Computed values

MgH2 (Pnma) | PBEsol | compression modulus 66 GPa; vs lab value: MgH2 (PbO2 type): bulk modulus 44 GPa
HfScN₂ (P6₃/mmc, #194) | MACE-MPA-0 (machine-learned potential) | compression modulus 218 GPa
LuH2I (R-3m) | optPBE-vdW | compression modulus 34 GPa
Cu₃CaB (P4mm, #99) | PBEsol | compression modulus 111 GPa
BaRu2GeAs (I4mm) | PET-OMat-S (machine-learned potential) | compression modulus 60 GPa
AuNa₂KS₂ (Pnnm, #58) | HSE06 | compression modulus 17 GPa
AlTa₂Zr₃C₂ (P3m1, #156) | SevenNet-0 (machine-learned potential) | compression modulus 131 GPa
AlAsSiSe (P3m1, #156) | rVV10 | compression modulus 34 GPa
WScN₃ (P2₁/m, #11) | PBEsol | compression modulus 140 GPa
TaReS3Te (P3m1) | HSE06+D3(BJ) | compression modulus 74 GPa
WTa₂B₆ (R3̄m, #166) | HSE06 | compression modulus 317 GPa
BiSnAu (F4̄3m, #216) | PBEsol | compression modulus 76 GPa
Ti₃HfGe₂ (Fmm2, #42) | PET-OMat-S (machine-learned potential) | compression modulus 127 GPa
Cd₅PbTe₂S₄ (P1, #1) | PBEsol | compression modulus 38 GPa
AgKH₂F₄ (I422, #97) | vdW-DF2 | compression modulus 44 GPa
SnGaFe (F4̄3m, #216) | PET-OMat-S (machine-learned potential) (remark: not the ground state) | compression modulus 49 GPa
α-rhombohedral B, under an applied pressure of 10 GPa | PBEsol | compression modulus 256 GPa; vs lab value: B (alpha-B, rhombohedral, R-3m): bulk modulus 224 GPa (single crystal, single-crystal XRD under pressure)
Rb₂HSeI (P2₁/m, #11) | PBEsol | compression modulus 11 GPa
Cd₂NiRh (P4/mmm, #123) | MACE-MPA-0 (machine-learned potential) (remark: doubtful: it relaxed to a cell whose proportions differ from the given one's by over 8%) | compression modulus 114 GPa
Ba3La (Fm-3m) | PET-OMat-S (machine-learned potential) | compression modulus 14 GPa
GaCuLa (C2/m, #12) | SevenNet-l3i5 (machine-learned potential) | compression modulus 49 GPa
Zn₂Hg₃S₅ (Imm2, #44) | PET-MAD-S 1.6 (machine-learned potential) | compression modulus 62 GPa
TaTlSr₂O₆ (C2/m, #12) | PBEsol | compression modulus 141 GPa
Pd₄MoW (P4/mmm, #123) | PBEsol | compression modulus 238 GPa